Within r2SCAN+U, Nb$_8$Co$_8$Sr$_{15}$NaO$_{48}$ (#216) is found to have a calculated density of 5.90 g/cm3, a formation energy with respect to competing phases of 16 meV per atom and a DOS at the Fermi level of 0.29 per eV per atom. Within the study of adsorption in HSE06+D4 (starting from r2SCAN's structures), the (110) surface of Ga8SbAs7 (F-43m) (remark: on one of two sides that nearly tie) is found to have an adsorption energy E$_{ads}$ of CO calculated using HSE06 with the D4 dispersion correction of -0.44 eV. A dilute As impurity in rock-salt niobium carbide (#225) was studied in r²SCAN, where its E$_{sol}$(As_C) equals 2.99 eV, its C-site substitutional solution enthalpy of As at solute saturation equals 3.42 eV and its volume change per As atom substituting for C equals 13.4 Å3. a NbSi$_{15}$B$_8$P$_8$(111) slab (#5) was studied in r²SCAN (remark: perhaps lowered by a distortion), where its surface energy per unit area equals 1.49 J/m^2. SrPbO$_3$ (strontium plumbate) (#2) was studied in r²SCAN, where its calculated E$_{gap}$ equals 1.09 eV. Experimentally, SrPbO3 (Pnma) has a band gap of 1.76 eV (optical). Y$_2$SiTe (#166) was studied in r²SCAN, where its mean atomic volume equals 27.6 A^3/atom. Ca6HfO8 (Fm-3m) was studied in r2SCAN+rVV10, where its calculated E$_{gap}$ equals 4.67 eV. MoSrBa$_2$O$_6$ (#14) was studied in r²SCAN, where its total magnetic moment per atom equals 0.00 μB/atom. ordered Hf$_{0.5}$Ti$_{0.5}$O$_2$ (#2) was studied in an optimally tuned hybrid with spin-orbit coupling, where its calculated E$_{gap}$ equals 5.28 eV. Measurements on Hf0.5Ti0.5O2 (orthorhombic, Pbcn) find an optical gap of 3.42 eV (film, as deposited, indirect allowed transition, XPS Hf:Ti 0.48:0.52, optical absorption). Co$_2$PrAs$_2$ (#139) was studied in r²SCAN, where its compression modulus equals 108 GPa. ferroelectric LiNbO3 (R3c) was studied in G0W0 from r2SCAN (with r2SCAN's spin-orbit coupling added), where its calculated minimum direct band gap (G0W0+SOC) equals 5.41 eV and its calculated G0W0+SOC direct–fundamental gap difference equals 0.08 eV. Within r²SCAN, Zr$_4$MgO$_9$ (#12) is found to have a mean atomic volume of 11.8 A^3/atom. Within the study of adsorption in HSE06+D4 (starting from r2SCAN's structures), a 3C-silicon carbide(110) slab (remark: at this coverage) is found to have a hydrogen adsorption energy E$_{ads}$ at the HSE06-D4 level of -1.10 eV. The (110) surface of Fe3Ni2N (P4132) was studied in r²SCAN (remark: on the N side of (110), next to Fe), where its r2SCAN final-state (FS) energy of H$_2$ split into neighbouring adsorbates equals 0.02 eV. F in an interstitial position (F$_{i}$) in Sn$_2$Pt$_3$Sb$_4$ (#6) was studied in r²SCAN (remark: with the framework broken), where its binding energy for single-F insertion equals 2.51 eV. a Hg$_7$Ca$_2$(0001) slab (#164) was studied in RPBE (remark: on (0001), C nearest to Hg, O to Ca), where its RPBE activation energy for CO$_2$ dissociation from the gas phase equals 2.194 eV and its RPBE energy of the CO$_2$ dissociation transition state relative to the gas-phase molecule and clean surface equals 2.19 eV. Within HSE06 (on a learned potential's structures, which DFT didn't relax again where its forces were small, with any size correction from that potential's own relaxations, and in HSE06's lattice), ordered Mg$_{0.25}$Zn$_{0.75}$O (#31) (ion: Cu, by: interstitial, directions: 1) (remark: here with no correction for the supercell's size) is found to have an E$_m$ (Cu_i, lowest-barrier path, HSE06) of 0.363 eV. Within r2SCAN+U+rVV10, tetragonal MnCaCl4 (I41/a) is found to have an elongation of the equilibrium crystal shape of 1, a flatness of the crystal's equilibrium form of 1.213, an average surface energy γ$_{avg}$ of the Wulff particle of 0.38 J/m^2, a formation energy ΔE$_f$ for a 5 nm crystallite of -2.079 eV atom⁻¹ and a sphericity (Wulff construction) of 0.95. Within r2SCAN+rVV10, β-K2SO4-type barium orthosilicate is found to have a heat of formation of -3.33 eV atom⁻¹. In experiments on Ba2SiO4 (Pnma), the formation enthalpy is -2287.8 kJ/mol (298 K). Th2Cu2In (Cmmm) was studied in GGA-PBEsol, where its heat of formation equals -0.26 eV atom⁻¹. MnCd$_{15}$O$_{16}$ (#229) was studied in HSE (remark: the magnetic order is undecided), where its total magnetic moment per atom equals 0.16 μB/atom. Within HSE, PrVO$_4$ (praseodymium orthovanadate) (#14) (remark: 4f levels left out) is found to have a calculated E$_{gap}$ of 5.10 eV. As measured, PrVO4 (I41/amd) has a band gap of 3.06 eV (optical absorption). BaRhO$_3$ (barium rhodate) (#12) was studied in r²SCAN, where its mean atomic volume equals 14.0 A^3/atom. In the lab, BaRhO3 (P63/mmc) shows a volume of 13.78 Å³/atom (diffraction). Within r²SCAN, an AgAc(211) slab (#221) is found to have a WF of 2.75 eV. Within r²SCAN, a Zr$_4$BN$_2$(001) slab (#63) is found to have a WF of 3.52 eV. Bi$_2$Sb$_2$Te$_3$Se$_3$ (#160) was studied in HSE, where its calculated E$_{gap}$ equals 0.58 eV. SnTiO$_4$ (#65) was studied in r²SCAN, where its elongation of the equilibrium crystal shape equals 1.16, its flatness of the crystal's equilibrium form equals 1.21, its dominant facet family's share of the equilibrium crystal shape (ECS) area equals 37 %, its average surface energy γ$_{avg}$ of the Wulff particle equals 1.29 J/m^2, its formation energy ΔE$_f$ for a 5 nm crystallite equals -2.455 eV atom⁻¹ and its sphericity (Wulff construction) equals 0.93. GeAs$_4$Se$_7$ (#164) was studied in vdW-DF-cx, where its total magnetic moment per atom equals 0.00 μB/atom. The (021) surface of CaHf3N4 (Cmmm) was studied in r²SCAN, where its WF equals 1.71 eV. Within HSE, Ca$_2$Ge$_3$O$_8$ (#12) is found to have a total magnetic moment per atom of 0.00 μB/atom. Within r2SCAN+rVV10, Ga3AlO6 (R-3) is found to have an electron DOS mass of 0.30 m0, a hole density-of-states effective mass of 7.27 m0, a smallest splitting between the lowest and next conduction bands near the conduction band minimum of 2.49 eV, a lightest principal electron mass of 0.30 m0, a largest principal value of the conduction-band effective mass tensor of 0.31 m0 and an energy separation between the CBM and the opposite-spin conduction band edge of 0.00 eV. Within r²SCAN, CuRuTb (#74) is found to have a calculated density of 10.59 g/cm3, a formation energy with respect to competing phases of -14 meV per atom and a DOS at the Fermi level of 0.56 per eV per atom.